DFT results

According to vdW-DF2, SbGaSe2Te (#8) has a theoretical band gap of 0.00 eV.

According to r2SCAN, Lu4S5O (#5) has a theoretical band gap of 2.74 eV.

According to HSE06, a 2D form of ordered Sb2Se1.5Te1.5 (remark: doubtful: a label or description may not fit the structure that was computed) has a theoretical band gap of 0.78 eV.

According to HSE06@PBE, a 2D form of ordered GaSe0.5S0.5 (#164) (1 layer) has a theoretical band gap of 3.13 eV.

At the PBEsol+D3(BJ) level, the (100) surface of InAl2Sb3 (Imm2) (4.4 Å film) shows a theoretical band gap of 1.45 eV.

According to LDA, VCoSi (#216) has a theoretical band gap of 0.47 eV.

According to HSE06, MnCdV2O7 (C2) has a theoretical band gap of 2.36 eV.

According to r2SCAN, a TiAg(100) slab (#129) (7.1 Å film) has a theoretical band gap of 0.00 eV.

According to PBE, an AlB2P3(11-20) slab (#156) (5.1 Å film) has a theoretical band gap of 0.00 eV.

According to PBE0@PBE, alpha-Ga2O3 (#167) has a theoretical band gap of 4.77 eV. Measurements on it find a band gap of 5.1 eV (α, corundum).

At the HSE06@PBE level, a MgSiAs2(010) slab (#33) (8.4 Å film) (remark: doubtful: the step to a band edge, which was taken from another method's bands, may not hold here) shows a theoretical band gap of 1.95 eV. In experiments on bulk MgSiAs2 (I-42d), the optical gap is 1.83 eV (at an unstated temperature).

At the PBEsol level, the (11-20) surface of PtCuAl4 (R-3m) (8.2 Å film) shows a theoretical band gap of 0.00 eV.

According to PBEsol, a 2D form of MnPS3 (remark: not the ground state) has a theoretical band gap of 0.00 eV.

According to LDA, NbMoS4 (#8) has a theoretical band gap of 0.00 eV.

At the HSE06@PBE level, a 2D form of MoSSe (#164) (4 layers) shows a theoretical band gap of 1.16 eV. Measurements on MoSSe (P3m1) find an optical gap of 1.78 eV (film, 1 layer, 0 K, photoluminescence of the neutral exciton).

According to PBE0@PBE, the (110) surface of chalcopyrite MgSiN2 (I-42d) (4.9 Å film) has a theoretical band gap of 4.01 eV. As measured, bulk MgSiN2 (Pna21) has a band gap of 5.6 eV (X-ray emission and absorption).

At the GW (G0W0 from PBE) level, zinc-blende AlAs (F-43m) shows a theoretical band gap of 1.94 eV. When AlAs (F-43m) is measured, the band gap is 2.23 eV (4 K).

At the HSE06@PBE level, a (100) film of GaAl2As3 (about 10 Å thick ({110} on the underlying cubic axes), with Sb for the outermost As) shows a theoretical band gap of 0.95 eV.

According to r2SCAN, a SnSi2Ge3(11-20) slab (#156) (8.1 Å film, hydrogen-capped) has a theoretical band gap of 1.41 eV.

At the r2SCAN level, Al2B4P5N (#21) shows a theoretical band gap of 0.65 eV.

At the RPBE level, Bi5Si3 (#221) shows a theoretical band gap of 0.00 eV.

At the GW (G0W0 from PBE) level, AlGaN2 (P4/mmm) shows a theoretical band gap of 2.39 eV.

At the HSE06@PBE level, HfO2 (#137) shows a theoretical band gap of 6.40 eV. As measured, HfO2 (phase not stated) has a band gap of 6.07 eV.

According to r2SCAN, an IrSbTe(100) slab (#29) (16.0 Å film) has a theoretical band gap of 0.39 eV.

According to HSE06@PBE, an In3AlGa2N6(10-10) slab (#157) (5.1 Å film) has a theoretical band gap of 1.57 eV.

According to rev-vdW-DF2, Ge2Sc2Se5 (#164) has a theoretical band gap of 0.78 eV.

At the PBE level, an InScO3(11-20) slab (#161) (8.2 Å film) shows a theoretical band gap of 2.00 eV.

At the HSE06@PBE level, the (110) surface of orthorhombic tridymite (SiO2) (C2221) (8.8 Å film) shows a theoretical band gap of 4.43 eV. In experiments on bulk SiO2 (amorphous, fused silica), the band gap is 8.9 eV.

According to PBEsol, an AlBN2(11-20) slab (#160) (8.5 Å film) has a theoretical band gap of 2.40 eV.

According to revTPSS, a chalcopyrite MgSnP2(110) slab (4.2 Å film) has a theoretical band gap of 1.66 eV.

At the r2SCAN level, MgSnGe2O4 (#38) shows a theoretical band gap of 1.57 eV.

According to vdW-DF2, a sheet of ε-GaTe (P-6m2) (3 layers) has a theoretical band gap of 0.64 eV. Experiment gives GaTe (C2/m) a band gap of 1.67 eV (nanostructure, 4 layers, room-temperature photoluminescence peak).